| formula | space group | system | functional | remark | result | lab value |
|---|---|---|---|---|---|---|
| rhombohedral ZrHgTe$_{2}$ | #166 | - | PBEsol | without LO-TO splitting | highest Γ-point phonon frequency 228 cm⁻¹ | - |
| monoclinic LaAlSeS | #6 | - | TASK | - | calculated minimum vertical band gap 1.579 eV | - |
| hexagonal SnBeSeTe | #186 | - | HSE06 | doubtful: it includes the strain energy of another functional's geometry | formation energy -0.37 eV/atom | - |
| orthorhombic NbPt$_{2}$ | #71 | (001)-plane biaxial strain: +1.6% | PET-MAD-S 1.6 (machine-learned potential) | - | lowest Γ-point phonon frequency excluding acoustic modes (imaginary reported as negative) 94.20 cm⁻¹ | - |
| anatase TiO2 | I41/amd | +1.5% uniaxial strain along [100] | r2SCAN | - | cell volume per atom 11.4 Å³ per atom | unstrained TiO2 (I41/amd): volume 11.17 Å³/atom (diffraction) |
| monoclinic InAl$_{3}$AsSb$_{3}$ | #8 | - | r2SCAN+D3(BJ) | - | hole effective mass m$_{h}$* harmonically averaged over directions 0.183 m_0 | - |
| trigonal Pt$_{2}$CuAl$_{6}$ | #164 | - | HSE06 | - | calculated energy gap 0.00 eV | - |
| orthorhombic Au$_{2}$SiSe$_{3}$ | #36 | - | PBEsol | - | lowest Γ-point phonon frequency excluding acoustic modes (imaginary reported as negative) 29.48 cm⁻¹ | - |
| tetragonal CdHg$_{2}$ZnTe$_{4}$ | #115 | - | r2SCAN+rVV10+SOC | - | cell volume per atom 32.8 Å³ per atom | - |
| hexagonal HfZrNbN$_{3}$ | #186 | - | PET-OMat-S (machine-learned potential) | - | bulk modulus K 263 GPa | - |
| GaCuO2 | C2/m | - | HSE06 | - | calculated energy gap 2.42 eV | GaCuO2 (phase not stated): optical gap 3.6 eV (direct absorption edge, at F and L points) |
| tetragonal W$_{5}$Mo$_{3}$ | #123 | - | HSEsol+SOC | - | calculated energy gap 0.00 eV | - |